Calculated properties

| Crystal | Space group | System | Functional | Remark | Result | observed |
|---|---|---|---|---|---|---|
| Sr2MnReO6 | Fm-3m, no. 225 | pressurized to 16 GPa | r²SCAN | doubtful | lattice parameter a 7.630 Å; ρ 7.662 g cm⁻³; mean distance to the closest neighbouring atom 2.045 Å; minimum distance from Sr to its nearest neighbors 2.698 Å; longest Sr bond length in the first coordination shell 2.698 Å; relative volume change -10.58 % | - |
| Te | P3_121, no. 152 | ε_[0001] = +1.2%, uniaxial | HSE | - | lattice parameter a 4.612 Å; lattice parameter c 5.871 Å; ρ 5.877 g cm⁻³; mean distance to the closest neighbouring atom 2.801 Å; minimum distance from Te to its nearest neighbors 2.801 Å; longest Te bond length in the first coordination shell 2.801 Å | unstrained Te (A8 (Se type), hexagonal, P3121): a = 4.457, c = 5.927 Å (298 K); unstrained Te (hexagonal chains, P3121): density 6.25 g/cm³ (298 K) |
| NbPt3 | P2_1/m, no. 11 | pressurized to 10 GPa | r²SCAN | - | lattice parameter a 4.844 Å; lattice constant b 5.510 Å; lattice parameter c 9.241 Å; ρ 18.58 g cm⁻³; mean distance to the closest neighbouring atom 2.733 Å; minimum distance from Nb to its nearest neighbors 2.710 Å | NbPt3 (P21/m): b = 5.537 Å (on the paper's own axes) |
| Ag5Al4 | P-1, no. 2 | - | r²SCAN | - | lattice parameter a 5.014 Å; lattice constant b 5.016 Å; lattice parameter c 6.954 Å; ρ 7.280 g cm⁻³; mean distance to the closest neighbouring atom 2.736 Å; d_min(Ag–any atom) 2.726 Å | - |
| SnPbMg2Se2Te2 | P3m1, no. 156 | (0001) plane strained biaxially by -3% | HSE | - | lattice parameter a 4.130 Å; lattice parameter c 16.58 Å; ρ 5.338 g cm⁻³; mean distance to the closest neighbouring atom 2.736 Å; minimum distance from Mg to its nearest neighbors 2.530 Å; longest Mg bond length in the first coordination shell 2.920 Å | - |
| Zr3Se2Te4 | P-3m1 | - | r2SCAN+D3(BJ) | - | lattice parameter a 3.908 Å; lattice parameter c 19.72 Å; ρ 6.000 g cm⁻³; mean distance to the closest neighbouring atom 2.831 Å; minimum distance from Se to its nearest neighbors 2.717 Å; longest Se bond length in the first coordination shell 2.717 Å | - |
| Nb2Mn3Au | P6_3/mmc, no. 194 | - | GGA-PBEsol | - | lattice parameter a 4.810 Å; lattice parameter c 8.247 Å; ρ 11.01 g cm⁻³; mean distance to the closest neighbouring atom 2.463 Å | - |
| Cd4S3Se | Pm, no. 6 | - | HSE | - | lattice parameter a 6.857 Å; lattice constant b 4.214 Å; lattice parameter c 7.306 Å; ρ 4.914 g cm⁻³; mean distance to the closest neighbouring atom 2.562 Å; angle between the a and c axes of the conventional cell 90.03 ° | - |
| orthorhombic perovskite ScVO3 | - | ε_[010] = -0.5%, uniaxial | HSE | - | lattice parameter a 5.441 Å; lattice constant b 7.404 Å; lattice parameter c 5.055 Å; ρ 4.693 g cm⁻³; mean distance to the closest neighbouring atom 1.981 Å; minimum distance from O to its nearest neighbors 1.942 Å | ScVO3 (Pnma): a = 5.401, b = 7.501, c = 5.071 Å (295 K, on the paper's own axes) |
| C6H22Br4N2Sn | P-1 | - | r2SCAN+D3(BJ) | - | lattice parameter a 6.769 Å; lattice constant b 7.522 Å; lattice parameter c 8.354 Å; ρ 2.341 g cm⁻³; mean distance to the closest neighbouring atom 1.248 Å; minimum distance from N to its nearest neighbors 1.034 Å | - |
| monoclinic Cu2SiS3 | Cc, no. 9 | pressurized to 2.5 GPa | HSE | - | lattice parameter a 6.286 Å; lattice constant b 11.12 Å; lattice parameter c 6.240 Å; ρ 4.021 g cm⁻³; mean distance to the closest neighbouring atom 2.163 Å; minimum distance from S to its nearest neighbors 2.079 Å | Cu2SiS3 (low-temperature form, Cc): a = 5.29, c = 10.156 Å (298 K, on the paper's own axes); Cu2SiS3 (low-temperature, Cc) at ambient pressure: density 3.63 g/cm³ |
| Ru3ZnSi2 | P4/mmm, no. 123 | pressurized to 9 GPa | r²SCAN | - | lattice parameter a 2.887 Å; lattice parameter c 8.857 Å; ρ 9.555 g cm⁻³; mean distance to the closest neighbouring atom 2.474 Å; minimum distance from Zn to its nearest neighbors 2.608 Å; longest Zn bond length in the first coordination shell 2.934 Å | - |